First-principles data

[Boltzmann equation in PET-MAD, on a structure that the potential relaxed and DFT didn't] ThNF (thorium nitride fluoride) (F-43m, No. 216), temperature: 300: mean lattice thermal conductivity at 300 K by the Boltzmann equation in a learned potential = 8.06 W/(m K), lattice thermal conductivity in its best direction at 300 K by the Boltzmann equation in a learned potential = 8.06 W/(m K), lattice thermal conductivity in its worst direction at 300 K by the Boltzmann equation in a learned potential = 8.06 W/(m K), ratio of the best direction's lattice thermal conductivity to the worst's at 300 K by the Boltzmann equation in a learned potential = 1.00, mean lattice thermal conductivity with one isotope of each element at 300 K by the Boltzmann equation in a learned potential = 8.06 W/(m K), mean width of the phonons, as a share of their frequency, at 300 K by the Boltzmann equation in a learned potential = 3.6 %
[Boltzmann equation in PET-MAD, on a structure that the potential relaxed and DFT didn't] ZnCsSb2 (P21/c, No. 14), temperature: 300: mean lattice thermal conductivity at 300 K by the Boltzmann equation in a learned potential = 0.33 W/(m K), lattice thermal conductivity in its best direction at 300 K by the Boltzmann equation in a learned potential = 0.43 W/(m K), lattice thermal conductivity in its worst direction at 300 K by the Boltzmann equation in a learned potential = 0.19 W/(m K), ratio of the best direction's lattice thermal conductivity to the worst's at 300 K by the Boltzmann equation in a learned potential = 2.21, mean lattice thermal conductivity with one isotope of each element at 300 K by the Boltzmann equation in a learned potential = 0.33 W/(m K), mean width of the phonons, as a share of their frequency, at 300 K by the Boltzmann equation in a learned potential = 4.1 %
[Boltzmann equation in PET-MAD, on a structure that the potential relaxed and DFT didn't] RhAlMgO4 (Imma, No. 74), temperature: 300: mean lattice thermal conductivity at 300 K by the Boltzmann equation in a learned potential = 36.59 W/(m K), lattice thermal conductivity in its best direction at 300 K by the Boltzmann equation in a learned potential = 39.04 W/(m K), lattice thermal conductivity in its worst direction at 300 K by the Boltzmann equation in a learned potential = 32.4 W/(m K), ratio of the best direction's lattice thermal conductivity to the worst's at 300 K by the Boltzmann equation in a learned potential = 1.21, mean lattice thermal conductivity with one isotope of each element at 300 K by the Boltzmann equation in a learned potential = 36.97 W/(m K), mean width of the phonons, as a share of their frequency, at 300 K by the Boltzmann equation in a learned potential = 0.6 %
[Boltzmann equation in PET-MAD, on a structure that the potential relaxed and DFT didn't] BaZrSe3 (barium zirconium selenide) (Pnma, No. 62), temperature: 300: mean lattice thermal conductivity at 300 K by the Boltzmann equation in a learned potential = 1.56 W/(m K), lattice thermal conductivity in its best direction at 300 K by the Boltzmann equation in a learned potential = 1.79 W/(m K), lattice thermal conductivity in its worst direction at 300 K by the Boltzmann equation in a learned potential = 1.32 W/(m K), ratio of the best direction's lattice thermal conductivity to the worst's at 300 K by the Boltzmann equation in a learned potential = 1.36, mean lattice thermal conductivity with one isotope of each element at 300 K by the Boltzmann equation in a learned potential = 1.57 W/(m K), mean width of the phonons, as a share of their frequency, at 300 K by the Boltzmann equation in a learned potential = 3.7 %
[Boltzmann equation in PET-MAD, on a structure that the potential relaxed and DFT didn't] NbO2Br (niobium dioxide bromide) (Pnma, No. 62), temperature: 300: mean lattice thermal conductivity at 300 K by the Boltzmann equation in a learned potential = 6.43 W/(m K), lattice thermal conductivity in its best direction at 300 K by the Boltzmann equation in a learned potential = 10.04 W/(m K), lattice thermal conductivity in its worst direction at 300 K by the Boltzmann equation in a learned potential = 1.42 W/(m K), ratio of the best direction's lattice thermal conductivity to the worst's at 300 K by the Boltzmann equation in a learned potential = 7.06, mean lattice thermal conductivity with one isotope of each element at 300 K by the Boltzmann equation in a learned potential = 6.47 W/(m K), mean width of the phonons, as a share of their frequency, at 300 K by the Boltzmann equation in a learned potential = 2.3 %
[Boltzmann equation in PET-MAD, on a structure that the potential relaxed and DFT didn't] Sr2BaGeO5 (I4/mcm, No. 140), temperature: 300: mean lattice thermal conductivity at 300 K by the Boltzmann equation in a learned potential = 2.22 W/(m K), lattice thermal conductivity in its best direction at 300 K by the Boltzmann equation in a learned potential = 2.27 W/(m K), lattice thermal conductivity in its worst direction at 300 K by the Boltzmann equation in a learned potential = 2.19 W/(m K), ratio of the best direction's lattice thermal conductivity to the worst's at 300 K by the Boltzmann equation in a learned potential = 1.04, mean lattice thermal conductivity with one isotope of each element at 300 K by the Boltzmann equation in a learned potential = 2.23 W/(m K), mean width of the phonons, as a share of their frequency, at 300 K by the Boltzmann equation in a learned potential = 3.2 %
[Boltzmann equation in PET-MAD (on a structure that the potential relaxed and DFT didn't)] TiCdP2O8 (C2/m, No. 12), temperature: 300: mean lattice thermal conductivity at 300 K by the Boltzmann equation in a learned potential = 2.80 W/(m K), lattice thermal conductivity in its best direction at 300 K by the Boltzmann equation in a learned potential = 3.50 W/(m K), lattice thermal conductivity in its worst direction at 300 K by the Boltzmann equation in a learned potential = 1.60 W/(m K), ratio of the best direction's lattice thermal conductivity to the worst's at 300 K by the Boltzmann equation in a learned potential = 2.24, mean lattice thermal conductivity with one isotope of each element at 300 K by the Boltzmann equation in a learned potential = 2.90 W/(m K), mean width of the phonons, as a share of their frequency, at 300 K by the Boltzmann equation in a learned potential = 3.5 %
[Boltzmann equation in PET-MAD, on a structure that the potential relaxed and DFT didn't] PtSiS (P213, No. 198), temperature: 300: mean lattice thermal conductivity at 300 K by the Boltzmann equation in a learned potential = 41.82 W/(m K), lattice thermal conductivity in its best direction at 300 K by the Boltzmann equation in a learned potential = 41.82 W/(m K), lattice thermal conductivity in its worst direction at 300 K by the Boltzmann equation in a learned potential = 41.82 W/(m K), ratio of the best direction's lattice thermal conductivity to the worst's at 300 K by the Boltzmann equation in a learned potential = 1.00, mean lattice thermal conductivity with one isotope of each element at 300 K by the Boltzmann equation in a learned potential = 42.96 W/(m K), mean width of the phonons, as a share of their frequency, at 300 K by the Boltzmann equation in a learned potential = 0.3 %
[Boltzmann equation in PET-MAD, on a structure that the potential relaxed and DFT didn't] xenotime yttrium phosphate (I41/amd, No. 141), temperature: 300: mean lattice thermal conductivity at 300 K by the Boltzmann equation in a learned potential = 16.43 W/(m K), lattice thermal conductivity in its best direction at 300 K by the Boltzmann equation in a learned potential = 23.98 W/(m K), lattice thermal conductivity in its worst direction at 300 K by the Boltzmann equation in a learned potential = 12.65 W/(m K), ratio of the best direction's lattice thermal conductivity to the worst's at 300 K by the Boltzmann equation in a learned potential = 1.90, mean lattice thermal conductivity with one isotope of each element at 300 K by the Boltzmann equation in a learned potential = 16.47 W/(m K), mean width of the phonons, as a share of their frequency, at 300 K by the Boltzmann equation in a learned potential = 1.0 %; vs lab value: thermal conductivity = 12.02 W/(m K) (polycrystal, 98% dense, 293 K, from thermal diffusivity and specific heat)
[Boltzmann equation in PET-MAD, on a structure that the potential relaxed and DFT didn't] Hg3AgRbO4 (Cmme, No. 67), temperature: 300: mean lattice thermal conductivity at 300 K by the Boltzmann equation in a learned potential = 0.58 W/(m K), lattice thermal conductivity in its best direction at 300 K by the Boltzmann equation in a learned potential = 0.65 W/(m K), lattice thermal conductivity in its worst direction at 300 K by the Boltzmann equation in a learned potential = 0.45 W/(m K), ratio of the best direction's lattice thermal conductivity to the worst's at 300 K by the Boltzmann equation in a learned potential = 1.46, mean lattice thermal conductivity with one isotope of each element at 300 K by the Boltzmann equation in a learned potential = 0.58 W/(m K), mean width of the phonons, as a share of their frequency, at 300 K by the Boltzmann equation in a learned potential = 6.4 %
[Boltzmann equation in PET-MAD, on a structure that the potential relaxed and DFT didn't] 2H-BaNiO3 (P63/mmc), temperature: 300: mean lattice thermal conductivity at 300 K by the Boltzmann equation in a learned potential = 17.01 W/(m K), lattice thermal conductivity in its best direction at 300 K by the Boltzmann equation in a learned potential = 45.23 W/(m K), lattice thermal conductivity in its worst direction at 300 K by the Boltzmann equation in a learned potential = 2.90 W/(m K), ratio of the best direction's lattice thermal conductivity to the worst's at 300 K by the Boltzmann equation in a learned potential = 15.57, mean lattice thermal conductivity with one isotope of each element at 300 K by the Boltzmann equation in a learned potential = 18.09 W/(m K), mean width of the phonons, as a share of their frequency, at 300 K by the Boltzmann equation in a learned potential = 1.5 %
[Boltzmann equation in PET-OMAD, on a structure that the potential relaxed and DFT didn't] PtRb2As2 (Cmcm, No. 63), temperature: 300: mean lattice thermal conductivity at 300 K by the Boltzmann equation in a learned potential = 0.51 W/(m K), lattice thermal conductivity in its best direction at 300 K by the Boltzmann equation in a learned potential = 0.67 W/(m K), lattice thermal conductivity in its worst direction at 300 K by the Boltzmann equation in a learned potential = 0.40 W/(m K), ratio of the best direction's lattice thermal conductivity to the worst's at 300 K by the Boltzmann equation in a learned potential = 1.67, mean lattice thermal conductivity with one isotope of each element at 300 K by the Boltzmann equation in a learned potential = 0.51 W/(m K), mean width of the phonons, as a share of their frequency, at 300 K by the Boltzmann equation in a learned potential = 4.9 %
[Boltzmann equation in PET-MAD, on a structure that the potential relaxed and DFT didn't] K5Sb3 (Cmcm, No. 63), temperature: 300: mean lattice thermal conductivity at 300 K by the Boltzmann equation in a learned potential = 0.62 W/(m K), lattice thermal conductivity in its best direction at 300 K by the Boltzmann equation in a learned potential = 0.84 W/(m K), lattice thermal conductivity in its worst direction at 300 K by the Boltzmann equation in a learned potential = 0.42 W/(m K), ratio of the best direction's lattice thermal conductivity to the worst's at 300 K by the Boltzmann equation in a learned potential = 2.01, mean lattice thermal conductivity with one isotope of each element at 300 K by the Boltzmann equation in a learned potential = 0.62 W/(m K), mean width of the phonons, as a share of their frequency, at 300 K by the Boltzmann equation in a learned potential = 4.6 %
[Boltzmann equation in PET-MAD, on a structure that the potential relaxed and DFT didn't] CsAgHg3O4 (P2/c), temperature: 300: mean lattice thermal conductivity at 300 K by the Boltzmann equation in a learned potential = 0.54 W/(m K), lattice thermal conductivity in its best direction at 300 K by the Boltzmann equation in a learned potential = 0.61 W/(m K), lattice thermal conductivity in its worst direction at 300 K by the Boltzmann equation in a learned potential = 0.42 W/(m K), ratio of the best direction's lattice thermal conductivity to the worst's at 300 K by the Boltzmann equation in a learned potential = 1.44, mean lattice thermal conductivity with one isotope of each element at 300 K by the Boltzmann equation in a learned potential = 0.54 W/(m K), mean width of the phonons, as a share of their frequency, at 300 K by the Boltzmann equation in a learned potential = 4.9 %
[Boltzmann equation in PET-MAD, on a structure that the potential relaxed and DFT didn't] ZnBa2As2 (Ibam, No. 72), temperature: 300: mean lattice thermal conductivity at 300 K by the Boltzmann equation in a learned potential = 1.10 W/(m K), lattice thermal conductivity in its best direction at 300 K by the Boltzmann equation in a learned potential = 1.47 W/(m K), lattice thermal conductivity in its worst direction at 300 K by the Boltzmann equation in a learned potential = 0.77 W/(m K), ratio of the best direction's lattice thermal conductivity to the worst's at 300 K by the Boltzmann equation in a learned potential = 1.90, mean lattice thermal conductivity with one isotope of each element at 300 K by the Boltzmann equation in a learned potential = 1.10 W/(m K), mean width of the phonons, as a share of their frequency, at 300 K by the Boltzmann equation in a learned potential = 3.1 %
[Boltzmann equation in PET-MAD, on a structure that the potential relaxed and DFT didn't] Si3P2 (C2/m, No. 12), temperature: 300: mean lattice thermal conductivity at 300 K by the Boltzmann equation in a learned potential = 42.52 W/(m K), mean lattice thermal conductivity with one isotope of each element at 300 K by the Boltzmann equation in a learned potential = 43.25 W/(m K), mean width of the phonons, as a share of their frequency, at 300 K by the Boltzmann equation in a learned potential = 0.4 %, share of the lattice thermal conductivity that is tunnelling between modes at 300 K by the Boltzmann equation in a learned potential = 0.0 %, share of the heat-carrying phonons' scattering that is by four-phonon collisions at 300 K by the Boltzmann equation in a learned potential = 7 %, free path beyond which half of the heat is carried at 300 K by the Boltzmann equation in a learned potential = 256.9 nm